DFT results

PBE predicts that Y3NiAlS7 (space group P63) (spins ferromagnetic) has a volume of 20.4 Å³ per atom. GFN1-xTB (tight binding) gives In5As4Sb (space group R3m) a volume of 29.4 Å³ per atom. PET-OMat-S (machine-learned potential) predicts that monoclinic Cd3PbS2Se2 (space group Pm) has a volume of 30.4 Å³ per atom. MACE-MPA-0 (machine-learned potential) gives MoO2-type TcO2 a volume of 10.8 Å³ per atom. PET-OMat-S (machine-learned potential) predicts that trigonal Mo2IrCo (space group P3m1) (under biaxial strain of -0.5% in the (0001) plane) has a volume of 14.2 Å³ per atom. LDA predicts that hexagonal YSnPI2 (space group P-6m2) (at 6 GPa) has a volume of 32.0 Å³ per atom. PBE predicts that orthorhombic DyCoGe (space group Pnma) has a volume of 17.5 Å³ per atom. PET-OMat-S (machine-learned potential) predicts that monoclinic CoRu3Si4 (space group Pm) has a volume of 13.2 Å³ per atom. PET-MAD-S 1.6 (machine-learned potential) predicts that tetragonal Sr3ZrHf2O9 (space group P4/mmm) (under biaxial strain of +3% in the (001) plane) has a volume of 14.7 Å³ per atom. rVV10 predicts that hexagonal WZrS2Te2 (space group P-6m2) (under biaxial strain of +1% in the (0001) plane) has a volume of 24.8 Å³ per atom. PBEsol gives L12 CuNi3 a volume of 10.6 Å³ per atom. PBE gives tetragonal ordered PbZr0.5Ti0.5O3 (space group P4/mmm) a volume of 13.6 Å³ per atom. PBE predicts that beta-quartz SiO2 (under biaxial strain of -3% in the (11-20) plane) has a volume of 13.8 Å³ per atom. Experiment gives unstrained SiO2 (P6222) a volume of 13.23 Å³/atom (diffraction). PBEsol gives hexagonal Mn3Sn (space group P63/mmc) a volume of 13.2 Å³ per atom. PET-OMat-S (machine-learned potential) gives monoclinic PbGa2O4 (space group Cc) (under biaxial strain of -1.5% in the (001) plane) a volume of 15.5 Å³ per atom. In experiments on unstrained PbGa2O4 (P1), the volume is 15.07 Å³/atom (diffraction). PBEsol predicts that InAl2As2Sb (space group Imm2) has a volume of 26.5 Å³ per atom.